DFT results

TASK gives La5Ga2 [C2/c] a computed band-gap energy of 0.00 eV.
r2SCAN+D3(BJ) predicts that the (10-11) rhombohedral Cu6Zn surface [#148] (4.2 Å film) has a computed band-gap energy of 0.00 eV.
r2SCAN+D3(BJ)-ATM predicts that the (10-10) trigonal Mg4Pd2Ag3 surface [#164] (3.9 Å film) has a computed band-gap energy of 0.00 eV.
SG4 predicts that a film with its surfaces parallel to the (10-10) planes of Y6GaAs2 (about 14 Å thick (on the ordered crystal's own axes), with La for the outermost Y) has a computed band-gap energy of 0.00 eV.
r2SCAN+SOC predicts that the (001) orthorhombic HfTi2Sb surface [#63] (7.8 Å film) has a computed band-gap energy of 0.00 eV.
HSE12 predicts that the (10-10) trigonal Pb2CdSe3 surface [#164] (3.6 Å film) has a computed band-gap energy of 1.44 eV.
HSE06+D3 predicts that trigonal BeSe [#164] has a computed band-gap energy of 3.79 eV. In experiments on BeSe (F-43m), the band gap is 4.2 eV.
hybrid DFT (HSE06) predicts that RbCaVI4Cl2 [C2] has a computed band-gap energy of 2.24 eV.
hybrid DFT (HSE06) predicts that the (010) surface of Ba2ZnNAs [P21/m] (6.2 Å film) has a computed band-gap energy of 0.76 eV.
hybrid DFT (HSE06) predicts that the (10-10) rhombohedral MgVN2 surface [#166] (5.8 Å film) has a computed band-gap energy of 0.00 eV.
hybrid DFT (HSE06) gives the (100) orthorhombic CdZn2Te3 surface [#36] (13.1 Å film) a computed band-gap energy of 2.52 eV.
DD-RSH-CAM gives cubic NaSr2O6At [#225] a computed band-gap energy of 4.41 eV.
DFT (r2SCAN) gives a film with its surfaces parallel to the (100) planes of TaWAu (about 8 Å thick, with Pt for the outermost Au) a computed band-gap energy of 0.00 eV.
r2SCAN+SOC gives the (100) tetragonal BaBiS2F surface [#129] (6.3 Å film) (remark: doubtful: this method may have relaxed the cell to another structure than the given one) a computed band-gap energy of 0.00 eV.
HSEsol predicts that the (10-10) surface of CuPd6AuSn4 [P-3m1] (11.7 Å film) has a computed band-gap energy of 0.00 eV.
HSE12s gives Nb2Ni2GeSi [Pmc21] a computed band-gap energy of 0.00 eV.
hybrid DFT (HSE06) gives the (100) orthorhombic Al3As2Sb surface [#31] (12.4 Å film) a computed band-gap energy of 1.53 eV.
DD-RSH-CAM gives orthorhombic Li4GeO4 [#63] a computed band-gap energy of 8.41 eV.
DFT (PBEsol) gives the (100) monoclinic Ca2Pd6Sb surface [#12] (4.7 Å film) a computed band-gap energy of 0.00 eV.
hybrid DFT (HSE06) gives the (010) monoclinic ScNbO4 surface [#15] (5.2 Å film) (remark: doubtful: the cells may differ in a second way, such as a distortion that only some of them made, so their differences needn't come from the stated change) a computed band-gap energy of 5.20 eV. As measured, bulk ScNbO4 (monoclinic wolframite-type, P2/c) has a band gap of 4.8 eV (powder, UV-vis diffuse reflectance).
hybrid DFT (HSE06) predicts that the (100) tetragonal AlBAs2 surface [#115] (9.1 Å film) has a computed band-gap energy of 0.62 eV.
HSE12 gives tetragonal Fr2NbSeBr5 [#107] a computed band-gap energy of 2.75 eV.
hybrid DFT (HSE06) gives monoclinic In2Al3GaP6 [#8] a computed band-gap energy of 1.18 eV.
hybrid DFT (HSE06) predicts that orthorhombic Hf5ZrP2As2 [#38] has a computed band-gap energy of 0.00 eV.